DFT results

compound	symmetry	theory	volume [Å³ per atom]	measured
rock-salt tin monophosphide	-	HSE	21.2	-
SrGeN2O8	C2/m	r²SCAN	10.8	-
AlWO4	I4_1/a	r²SCAN	10.1	AlWO4 (C2/m): volume 9.78 Å³/atom (diffraction)
Ti6N6TeS2	P-31m	r²SCAN	12.9	-